Calculated properties

We ran MACE-MPA-0+D3(BJ) (machine-learned potential) on BaCuF4 (Cmc2_1, orthorhombic) (-1.5% equibiaxial strain in (001)) and found that its mean atomic volume is 14.7 Å^3/atom. When unstrained BaCuF4 (Cmc21) is measured, the volume is 14.46 Å³/atom (diffraction).
When SnGeO4 (Pnc2, orthorhombic) is calculated with rigid-ion Morse (force field), the mean atomic volume is 10.6 Å^3/atom.
We ran PBEsol on Sn (Pm-3m) and found that its mean atomic volume is 27.7 Å^3/atom. Experiment gives Sn (I41/amd) a volume of 27.06 Å³/atom (298 K, diffraction).
When WZ AlAs is calculated with GFN1-xTB (tight binding), the mean atomic volume is 21.7 Å^3/atom. When AlAs (F-43m) is measured, the volume is 22.67 Å³/atom (diffraction).
We ran AM05 on Ta2Nb3N5 (C2/m, monoclinic) (under an applied pressure of 8 GPa) and found that its mean atomic volume is 10.3 Å^3/atom.
We ran PBE on GaAs and found that its mean atomic volume is 23.7 Å^3/atom. In experiments on it, the volume is 22.59 Å³/atom (diffraction).
When Si2CGe (Cm) is calculated with PET-OMAD-S (machine-learned potential), the mean atomic volume is 14.8 Å^3/atom.
We ran PBEsol on Li2ZnGeO4 (C2/m, monoclinic) and found that its mean atomic volume is 8.9 Å^3/atom.